PBEsol run on LiNiPtSb (P4/nmm) finished: volume = 14.2 Å³/atom
r2SCAN run on LaIrO₃ (Cmcm) finished: volume = 12.5 Å³/atom
r2SCAN run on CoAl3O6 (R3) finished: volume = 8.5 Å³/atom
r2SCAN+rVV10 run on AcTe₃ (Cmcm) finished: volume = 34.3 Å³/atom
HSEsol run on SnGeTe2 (R3m) finished: volume = 28.9 Å³/atom
r2SCAN run on MgSi₁₀N₁₄ (P2₁/m) finished: volume = 11.1 Å³/atom
r2SCANh run on Sb₁₂SiO₂₀ (I23) finished: volume = 14.8 Å³/atom
r2SCAN run on Al₃SiP₂ON₇ (Pm) finished: volume = 10.8 Å³/atom
r2SCAN run on YMnFe4 (F-43m) finished: volume = 15.0 Å³/atom
r2SCAN run on AgAlTe3 (Pnma) finished: volume = 30.7 Å³/atom
r2SCAN run on HgGa₂SiSb₄ (I4̄2m) finished: volume = 29.6 Å³/atom
r2SCAN+rVV10 run on Ca₂PbS₃ (Cmcm) finished: volume = 24.1 Å³/atom
r2SCAN run on Sc₂ON (P4/nmm) finished: volume = 11.2 Å³/atom
r2SCAN run on ordered Mg₀.₂₅Zn₀.₇₅O (R3m) finished: volume = 11.8 Å³/atom
r2SCAN run on Y4C7 (P21/c) finished: volume = 14.5 Å³/atom
r2SCAN+rVV10 run on Mg2ZnSe6 (P21/c) finished: volume = 21.9 Å³/atom
r2SCAN run on CaLa(PO₄)F₂ (Cc) finished: volume = 12.8 Å³/atom
r2SCAN+rVV10 run on LaTe₃S (P4/nmm) finished: volume = 29.9 Å³/atom
r2SCAN+rVV10 run on Ca4Sn3S5 (I4/mmm) finished: volume = 24.9 Å³/atom
r2SCAN+rVV10 run on CuCdBS3 (Cc) finished: volume = 18.4 Å³/atom
r2SCAN run on ordered W₀.₂₅Mo₀.₇₅Re (Pm) finished: volume = 15.5 Å³/atom
r2SCAN run on Sc4SnSb3 (Pm-3m) finished: volume = 25.5 Å³/atom
r2SCAN run on ZrNbB₄ (P6/mmm) finished: volume = 9.7 Å³/atom
r2SCAN+rVV10 run on ordered ZnSe₀.₇₅S₀.₂₅ (P4̄3m) finished: volume = 21.6 Å³/atom
r2SCAN run on Ba3Al4O9 (P-1) finished: volume = 15.9 Å³/atom
r2SCAN run on MgAl2O4 (Imma) finished: volume = 9.3 Å³/atom [experimental value: MgAl2O4 (Fd-3m): volume 9.45 Å³/atom (diffraction)]
r2SCAN run on BaThO₃ (Pnma) finished: volume = 18.3 Å³/atom [experimental value: BaThO3 (Pm-3m): volume 17.98 Å³/atom (diffraction)]
r2SCAN+rVV10 run on Sr₃BiN (P6₃/mmc) finished: volume = 29.1 Å³/atom
r2SCAN run on Tl₈Cd₃Zn₉Te₁₆ (P2) finished: volume = 32.2 Å³/atom
r2SCAN run on BaMn2NHTe2 (Imm2) finished: volume = 25.2 Å³/atom
r2SCAN run on TiMnB4 (P6/mmm) finished: volume = 8.2 Å³/atom
r2SCAN+rVV10 run on BaBi₂O₆ (P3̄1m) finished: volume = 17.3 Å³/atom